Q: What does PET-MAD-S 1.6 (machine-learned potential) give for a (010)-oriented surface of Ti2SiGe (space group P2_1/m) (film 7.3 angstroms in thickness)?
A: The surface formation energy is 1.80 J/m2.

Task: estimate the r2SCAN+rVV10 result for alpha-V2O5 (space group Pmmn).
Answer: volume per atom 12.3 A^3/atom
When V2O5 (Pmmn) is measured, the volume is 12.91 Å³/atom (diffraction).